First-principles data

Crystal & Symmetry & System & Functional & Result & experimental value \\
\hline
(010)-oriented In2Ga3As3Sb2 surface & Cm & 6.4 Å film & HSE & calculated min. direct gap 1.153 eV & - \\
(001)-oriented NaAsS2 surface & C2/c & 5.5 Å film & vdW-DF2 & calculated min. direct gap 1.379 eV & bulk NaAsS2 (P21/c): band gap 2.23 eV \\
(11-20)-oriented Sc2GeTe surface & P6_3/mmc & 4.0 Å film & HSE & calculated min. direct gap 1.091 eV & - \\
(11-20)-oriented GaSiO3 surface & P-31m & 9.4 Å film & PBEsol+D3(BJ) & calculated min. direct gap 3.326 eV & - \\
(100)-oriented HgTlCl surface & P4/nmm & 8.7 Å film & HSE12 & calculated min. direct gap 2.638 eV & - \\
InGa5Se2S4 & Cm & - & HSE12 & calculated min. direct gap 2.430 eV; direction-averaged hole mass mh (harmonic mean) 0.462 m₀ & - \\
InHBr & C2/m & - & HSE03 & calculated min. direct gap 2.478 eV & - \\
Bi2SSeI2 & Pm & sheet, 3 layers & HSEsol & calculated min. direct gap 2.235 eV & - \\
(11-20)-oriented BaCu2Se2 surface & P-3m1 & 8.3 Å film & HSE & calculated min. direct gap 1.880 eV & bulk BaCu2Se2 (Pnma): band gap 1.63 eV (diffuse reflectance) \\
(001)-oriented Ca2BN2Cl surface & Pnma & 9.0 Å film & HSE & calculated min. direct gap 0.821 eV & bulk Ca2BN2Cl (Pnma): band gap 3.99 eV (powder, diffuse reflectance) \\
(100)-oriented Pb3Sn2SeTe4 surface & I4/mmm & 8.9 Å film & HSE & calculated min. direct gap 0.943 eV & - \\
(110)-oriented BaSrMgAs2 surface & Cmc2_1 & 13.1 Å film & DFT-LDA & calculated min. direct gap 0.772 eV & - \\
HgZn3STe3 & P3m1 & (11-20) surface, 8.5 Å film & HSE12s & calculated min. direct gap 2.235 eV & - \\
Ag2S3 & Fdd2 & - & r2SCAN+D3(BJ)-ATM & calculated min. direct gap 1.098 eV & - \\
(100)-oriented AgCuAl2S4 surface & I-42m & 13.3 Å film & HSE & calculated min. direct gap 1.931 eV & - \\
(010)-oriented GeSi2O6 surface & C2/c & 11.1 Å film & r²SCAN & calculated min. direct gap 3.530 eV & - \\
GaBAs2 & P3m1 & (11-20) surface, 7.3 Å film & HSE & calculated min. direct gap 1.811 eV & - \\
lithium hexafluoroplumbate(IV) (Li2PbF6) & P-31m & - & HISS & calculated min. direct gap 6.401 eV & - \\
(11-20)-oriented PdZnF6 surface & R-3 & 10.0 Å film & GGA-PBEsol & calculated min. direct gap 0.801 eV & - \\
In5GaSe3S3 & Cm & two-dimensional structure, 1 layer & HSE06+D3 & calculated min. direct gap 2.558 eV & - \\
(100)-oriented Cs2Te3 surface & Immm & 4.4 Å film & GGA-PBEsol & calculated min. direct gap 0.972 eV & - \\
(11-20)-oriented Al3BN2P2 surface & P3m1 & 6.6 Å film & r²SCAN & calculated min. direct gap 2.027 eV & - \\
(010)-oriented Sc2InN3 surface & C2/c & 14.4 Å film & r2SCAN+rVV10 & calculated min. direct gap 0.763 eV & - \\
R-niobia & - & - & BLYP & calculated min. direct gap 2.900 eV & Nb2O5 (orthorhombic T-phase, Pbam): band gap 3.42 eV (powder, UV-vis spectroscopy) \\
Na5HCl4 & I4/mmm & (100) surface, 3.9 Å film & HSE & calculated min. direct gap 5.036 eV & - \\
(110)-oriented zinc-blende beryllium polonide surface & - & 8.2 Å film & GGA-PBEsol & calculated min. direct gap 1.916 eV & - \\
(11-20)-oriented CaTlSbCl6 surface & P312 & 10.5 Å film & HSEsol & calculated min. direct gap 3.957 eV & - \\
InGaWO6 & P-42_1m & - & HSE & calculated min. direct gap 3.035 eV & - \\
(010)-oriented BaO3 surface & Aea2 & 7.1 Å film & HSE & calculated min. direct gap 4.323 eV & - \\
PbO & P63mc & sheet, 4 layers & HSE & calculated min. direct gap 2.682 eV; direction-averaged hole mass mh (harmonic mean) 2.729 m₀ & bulk PbO (P4/nmm): smallest direct gap 2.84 eV (300 K, optical absorption) \\
potassium trichloride (KCl3) & P-1 & (001) surface plane, 22.8 Å film & GW (G0W0 from r2SCAN) & calculated min. direct gap 5.786 eV & - \\
HfSnSe4 & P2_1/m & two-dimensional structure, 1 layer & HSE06+D3 & calculated min. direct gap 1.793 eV & - \\